Calculated properties

When fluorite-type Al2Cu ((111) plane strained biaxially by +1%) is calculated with GGA-PBEsol, the average DOS within approximately ±0.2 eV of the Fermi level is 0.283 states/eV per atom, the average Fermi velocity is 11.32 10⁵ m/s, the energy relative to the unstrained structure is 1.825 meV/atom and the ⟨σ∥⟩ (tension positive) is 2.075 GPa.
When LaAsO4 [I41/amd] (at 8 GPa) is calculated with HSE06+D3(BJ)-ATM, the calculated energy band gap is 6.23 eV.
We ran GGA-PBEsol on MgCd2Hg3Se6 [P3m1] (+3% uniaxial strain along [1-100]) and found that its energy relative to the unstrained structure is 3.066 meV/atom and its uniaxial normal stress (compression negative) is 1.283 GPa.
We ran PET-OMat-S (machine-learned potential) on tetragonal Na2NiCl4 [No. 141] and found that its C11 is 28.19 GPa, its C12 is 37.27 GPa, its C13 is 23.06 GPa, its C33 is 26.97 GPa and its C44 is 7.27 GPa.
When diamond-cubic Ge is calculated with rev-vdW-DF2, the bulk modulus B0 is 61 GPa. Experiment gives it a bulk modulus of 77.8 GPa (diamond, single crystal, from stiffness constants).
When a sheet of AgBP2S6 (+0.75% biaxial strain in its plane) is calculated with PBEsol+D3 (remark: doubtful: it relaxed to a cell whose proportions differ from the given one's by over 8%), the calculated energy band gap is 1.16 eV.
When monoclinic Pb4S2SeTe [No. 10] (-1.5% (001) biaxial strain, out-of-plane dimension fixed) is calculated with GGA-PBE, the average nearest-neighbor distance ⟨dNN⟩ is 3.019 angstrom, the distance from lead to the closest atom in its first coordination shell is 2.966 angstrom and the distance from lead to the furthest atom in its first coordination sphere is 3.178 angstrom.
We ran PW91 on Ba2CaWO6 [I4/m] and found that its calculated energy band gap is 2.94 eV. Experiment gives it an optical gap of 3.6 eV (at room temperature, from the onset of optical absorption).
When rhombohedral ordered In0.25Ga0.75P [No. 160] (-2.4% [1-100] uniaxial strain) is calculated with GGA-PBE, the calculated energy band gap is 0.81 eV.
When trigonal InGaBN3 [No. 156] is calculated with GGA-PBEsol, the directionally averaged hole effective mass (harmonic mean) is 0.405 m0.
We ran LAK on rhombohedral ordered CdSe0.5Te0.5 [No. 166] (+2.4% [0001] uniaxial strain) and found that its average DOS within approximately ±0.2 eV of the Fermi level is 0.197 states/eV per atom and its average Fermi velocity is 4.585 10⁵ m/s.
We ran PBE+D3(BJ) on hexagonal Mo3ReS8 [No. 187] (P = 0.5 GPa) and found that its unit-cell parameter a is 3.140 angstrom, its c is 23.84 angstrom, its density ρ is 5.958 g/cm^3 and its average nearest-neighbor distance ⟨dNN⟩ is 2.397 angstrom.